First-principles data

r2SCAN meta-GGA gives Ti<sub>4</sub>PbC<sub>3</sub> (R-3m) a volume of 12.8 Å^3/atom.

r2SCAN meta-GGA predicts that Ba<sub>5</sub>Y<sub>8</sub>Mn<sub>4</sub>O<sub>21</sub> (I4/m) has a volume of 14.5 Å^3/atom.

In experiments on ThNi5 (P6/mmm), the volume is 13.96 Å³/atom (diffraction). r2SCAN meta-GGA gives ThNi5 (P6/mmm) a volume of 13.7 Å^3/atom.

r2SCAN meta-GGA gives Cu<sub>2</sub>CoO<sub>4</sub> (C2/m) a volume of 9.6 Å^3/atom.

r2SCAN meta-GGA gives ZrSnO<sub>4</sub> (Cmmm) a volume of 12.5 Å^3/atom.

r2SCAN meta-GGA gives YCo2B6 (Immm) a volume of 8.8 Å^3/atom.

As measured, Y2BeO4 (Pnma) has a volume of 12.98 Å³/atom (diffraction). HSE06 hybrid DFT predicts that Y<sub>2</sub>BeO<sub>4</sub> (Pnma) has a volume of 13.0 Å^3/atom.

When C20H19O4NS (P1) is measured, the volume is 9.92 Å³/atom (153 K, diffraction). r2SCAN+D4 gives C<sub>20</sub>H<sub>19</sub>O<sub>4</sub>NS (P1) a volume of 9.7 Å^3/atom.

r2SCAN meta-GGA predicts that TiCoRuGa (F-43m) has a volume of 13.0 Å^3/atom.

r2SCAN meta-GGA predicts that SrCoSbO<sub>5</sub> (P2<sub>1</sub>/c) has a volume of 12.9 Å^3/atom.

r2SCAN meta-GGA predicts that ordered CuGa<sub>0.5</sub>Al<sub>0.5</sub>S<sub>2</sub> (I-4) has a volume of 18.5 Å^3/atom.

r2SCAN meta-GGA predicts that Lu<sub>6</sub>Mn<sub>23</sub> (Fm-3m) has a volume of 17.0 Å^3/atom.

r2SCAN meta-GGA gives SrRu2B2 (I4/mmm) a volume of 16.8 Å^3/atom.

In the lab, U2V2O11 (P21/c) shows a volume of 15.70 Å³/atom (diffraction). r2SCAN meta-GGA predicts that U<sub>2</sub>V<sub>2</sub>O<sub>11</sub> (P2<sub>1</sub>/c) has a volume of 16.1 Å^3/atom.

r2SCAN+rVV10 gives Y<sub>2</sub>Si<sub>3</sub>O<sub>9</sub> (P6<sub>3</sub>/mcm) a volume of 13.2 Å^3/atom.

r2SCAN meta-GGA gives EuIr<sub>2</sub>Ge<sub>2</sub> (I4/mmm) a volume of 18.3 Å^3/atom.